θ-Al2Cu (I4/mcm), (101) surface, 9.4 Å film by DFT-LDA -> work function φ 4.73 eV
SnMgTiTe4 (R3m, No. 160), ultrathin sheet, 2L by rev-vdW-DF2 (remark: doubtful) -> work function φ 5.09 eV
epsilon-iron monosilicide(001) surface (P213, No. 198), 6.6 Å slab by DFT (PBE) (remark: doubtful) -> work function φ 4.59 eV
ordered W0.4Mo0.6(100) surface (C2/m, No. 12), 12.8 Å slab by DFT (PBEsol) -> work function φ 4.21 eV
TaWMo2(110) surface (Fm-3m, No. 225), 9.0 Å slab by DFT (PBE) -> work function φ 4.57 eV
MnCoB4 (Pmm2), (110) surface, 7.1 Å film by DFT (r2SCAN) -> work function φ 5.19 eV
TiTaAl4 (Amm2), (010) surface, 5.9 Å film by DFT (PBE) -> work function φ 4.30 eV
BaAl4(100) surface (I4/mmm, No. 139), 9.0 Å slab by DFT (r2SCAN) -> work function φ 3.46 eV
ThCr2Si2-type BaRh2As2(101) surface, 7.7 Å slab by DFT (r2SCAN) -> work function φ 3.80 eV
ZrNbCN(11-20) surface (P3m1, No. 156), 9.4 Å slab by DFT (PBEsol) -> work function φ 3.65 eV
MgAg2Al(110) surface (Fm-3m, No. 225), 6.9 Å slab by DFT (PBE) -> work function φ 4.25 eV
ordered Zr0.5Ti0.5N(110) surface (P4/mmm, No. 123), 4.4 Å slab by vdW-DF -> work function φ 1.88 eV
LiPdAgIn (F-43m), (110) surface, 9.0 Å film by DFT (PBEsol) -> work function φ 4.30 eV
FeSi-type PtAl(001) surface, 4.9 Å slab by DFT (PBE) -> work function φ 4.71 eV
TaMoC2 (Imm2), (100) surface, 4.4 Å film by DFT (PBEsol) -> work function φ 4.15 eV
TiPdSi2(010) surface (P21/m, No. 11), 3.5 Å slab by PW91 -> work function φ 4.40 eV
VAlO3(0001) surface (R-3, No. 148), 13.6 Å slab by DFT (r2SCAN) -> work function φ 3.52 eV
AuAl(100) surface (P21/m, No. 11), 6.4 Å slab by PBE+D3(BJ) -> work function φ 4.39 eV
indium bismuthide(11-20) surface (P63/mmc, No. 194), 4.3 Å slab by DFT (r2SCAN) -> work function φ 4.69 eV
hexagonal tantalum disilicide(0001) surface, 8.7 Å slab by DFT (PBEsol) -> work function φ 4.25 eV [expt.: TaSi2 (P6222): work function 4.71 eV (298 K)]
Cu (Fm-3m), (111) surface, 4.1 Å film by PBE+D3 -> work function φ 4.74 eV [expt.: work function 4.94 eV (fcc, single crystal, (111) face, photoemission)]
VMo2GeSi5(010) surface (Cm, No. 8), 4.5 Å slab by DFT (PBEsol) -> work function φ 4.59 eV
rhombohedral graphite (C) (R-3m), sheet, 2 layers by r2SCAN+rVV10 (remark: doubtful) -> work function φ 4.32 eV [expt.: C (graphene, P63/mmc): work function 4.34 eV (monolayer, film)]
CoNiAl5 (Cm), (010) surface, 5.6 Å film by DFT (PBEsol) -> work function φ 4.41 eV